Calculated properties

r2SCAN+D3(BJ) predicts that a 2D form of Sn<sub>2</sub>S<sub>3</sub>Se (Cm, No. 8) (3L) (remark: doubtful) has an ionisation energy of 6.3 eV.
GGA-PBE predicts that a 2D form of 6R-TaSe<sub>2</sub> (R3m, No. 160) (4L) has a density of states within about 0.2 eV of the Fermi energy of 0.643 states/eV per atom.
DFT-LDA gives a 2D form of In<sub>2</sub>SeS (R3m, No. 160) (3L) (remark: doubtful) an ionisation energy of 5.8 eV.
GGA-PBE predicts that the (100) surface of FeNi2 (I4/mmm) (5.0 Å film) has a density of states within about 0.2 eV of the Fermi energy of 1.353 states/eV per atom, a spin polarization around the Fermi energy of -72.95 % and a maximum local spin moment of 2.904 μ_B.
PBE+D3(BJ) gives Al<sub>4</sub>N<sub>3</sub>F<sub>3</sub> (C2, No. 5) a calculated E<sub>g</sub> (direct) of 3.229 eV.
r2SCAN+rVV10 gives the (110) face of RuGe (Pm-3m, No. 221) (12.7 Å thick film) (remark: doubtful: it includes the strain energy of another functional's geometry) a surface formation energy of 1.7 J m-2.
r2SCAN meta-GGA predicts that η2-AlCu (C2/m, No. 12) (remark: doubtful: it includes the strain energy of another functional's geometry) has a formation energy of -0.2 eV/atom. In the lab, AlCu (C2/m) shows a formation enthalpy of -9.5 kcal/mol (298 K).
GGA-PBE gives WMoSSe<sub>3</sub> (Cm, No. 8) a hole eff. mass (directional harmonic avg.) of 0.820 mₑ.
GGA-PBEsol gives the neutral Ru vacancy (V<sub>Ru</sub>) in Ba<sub>3</sub>ZrRu<sub>2</sub>O<sub>9</sub> (P6<sub>3</sub>/mmc, No. 194) (30-atom simulation cell, with respect to the elemental phases) a ΔE<sub>f</sub> of 4.4 eV.
PET-MAD-S 1.6 (machine-learned potential) predicts that Cs<sub>4</sub>Hg<sub>2</sub>Te<sub>3</sub>S (Pm, No. 6) has a modulus of rigidity (Hill average) of 4.17 GPa, an E<sub>Hill</sub> of 11.17 GPa, a Γ-point frequency of the computational cell's topmost phonon branch of 338.7 cm-1, an alloy formation enthalpy from the Pbam parent compounds Cs<sub>2</sub>HgS<sub>2</sub> and Cs<sub>2</sub>HgTe<sub>2</sub> of 9.229 meV/atom, a ν<sub>H</sub> of 0.340 and a longitudinal wave speed c<sub>L</sub> in a polycrystal of 1.879 km/s.
AM05 predicts that Hf<sub>2</sub>Ge<sub>3</sub>SiN<sub>8</sub> (Pm, No. 6) has an average volume per atom of 14 Å^3/atom.
GGA-PBEsol gives Ti at the Bi position (Ti<sub>Bi</sub>) (site 1 of 2) in Bi<sub>2</sub>FeAlO<sub>6</sub> (R3, No. 146) (1 in every 8 substituted) an a-axis lattice constant of 5.439 angstrom, a unit cell dimension c of 13.45 angstrom, a ⟨d⟩ from the doped site to its 6 NNs of 2.035 angstrom and a lattice volume change on a per-atom basis of -2.043 %.
GGA-PBEsol predicts that the (100) face of ZrTiO<sub>4</sub> (Pmn2<sub>1</sub>, No. 31) (5.8 Å thick film) has an electron affinity of 3.5 eV.
PET-OMat-S (machine-learned potential) predicts that WMoN<sub>2</sub> (P3m1, No. 156) has an elastic stiffness coefficient c<sub>44</sub> of 208.5 GPa.
GGA-PBEsol gives S substituting for Cl in Cs2AgSbCl6 (I4/mmm) (1 in 18) an energy of substitution of 1.8 eV.
GGA-PBE predicts that Hf<sub>2</sub>TiSi<sub>3</sub>O<sub>12</sub> (P2, No. 3) (remark: doubtful) has a hole eff. mass (directional harmonic avg.) of 2.268 mₑ.
PBE0@PBE predicts that the (11-20) surface of NaNbO3 (R3c) (5.5 Å film) has a calculated E<sub>g</sub> (direct) of 5.977 eV. Experimentally, bulk NaNbO3 (Pbcm) has a smallest direct gap of 4.45 eV (295 K, spectroscopic ellipsometry).
r2SCAN meta-GGA gives Ta at the Zr position (Ta<sub>Zr</sub>) in HfZr<sub>2</sub>Ti<sub>2</sub>N<sub>5</sub> (C2/m, No. 12) (dopant: Ta, 25%) a density of states within about 0.4 eV of the Fermi energy of 0.368 states/eV per atom.
GGA-PBE predicts that a neutral O vacancy (site 4 of 4) in TaNbO5 (P21/m) (28-atom cell) (remark: doubtful) has a total magnetization of the cell of 0.206 μ_B and a maximum local spin moment of 0.095 μ_B.
vdW-DF-cx predicts that the (001) surface of PtSiS (P213) (11.7 Å film) (remark: doubtful: it includes the strain energy of another functional's geometry) has a surface formation energy of 1.5 J m-2.
GGA-PBE predicts that Ta at the W position (Ta<sub>W</sub>) in WNb<sub>2</sub> (P-3m1, No. 164) (+1% equibiaxial strain in (0001) ∥ cubic {111}, replacing 1 in every 9) has an energy of substitution of 0.1 eV.
RPBE predicts that the (11-20) surface of GaBAs2 (R3m) (7.4 Å film) has an ionisation energy of 4.9 eV.
r2SCAN+rVV10 gives Cs<sub>3</sub>KAg<sub>2</sub>SbBi (Pm, No. 6) (remark: doubtful: it includes the strain energy of another functional's geometry) a formation energy of -0.4 eV/atom.
HSE03 predicts that Sb substituting for Si (site 3 of 5) in SnSi5 (P3m1) (1 in 20) (remark: doubtful: the step to a band edge, which was taken from another method's bands, may not hold here) has a calculated E<sub>gap</sub> (HOMO-LUMO) of 0.000 eV.